Benchmark for NaBeAs (P63/mmc)

Lattice constant c. Calculations give 8.888 Å with r2SCAN meta-GGA, 8.853 Å with DFT (PBEsol) and 9.015 Å with DFT (PBE). In the lab it is 8.948 Å (diffraction).

Density. Calculations give 3.182 g/cm³ with DFT (PBEsol), 3.095 g/cm³ with DFT (PBE), 3.16 g/cm³ with HSE06 hybrid DFT, 3.17 g/cm³ with r2SCAN meta-GGA, 3.22 g/cm³ with HSEsol and 3.21 g/cm³ with r2SCAN+rVV10. Measurements give 3.16 g/cm³ (Ni2In type, directly measured density).

Lattice constant a. Calculations give 3.814 Å with r2SCAN meta-GGA, 3.834 Å with DFT (PBE) and 3.815 Å with DFT (PBEsol). In the lab it is 3.82 Å (Ni2In type, X-ray diffraction).

Volume. Calculations give 18.63 Å³/atom with MS0, 19.13 Å³/atom with SevenNet-l3i5 (machine-learned potential), 18.6 Å³/atom with MS2, 18.12 Å³/atom with r2SCAN+D3(BJ), 17.92 Å³/atom with PET-OMat-S+D3(BJ) (machine-learned potential), 18.38 Å³/atom with HSEsol, 18.43 Å³/atom with r2SCAN+D4, 18.51 Å³/atom with DFT (PBEsol), 18.66 Å³/atom with r2SCAN meta-GGA, 18.76 Å³/atom with AM05, 18.11 Å³/atom with PET-MAD-S 1.6+D3(BJ) (machine-learned potential), 17.74 Å³/atom with DFT-LDA, 19.07 Å³/atom with DFT (PBE) and 18.73 Å³/atom with HSE06 hybrid DFT. Measurements give 18.85 Å³/atom (diffraction).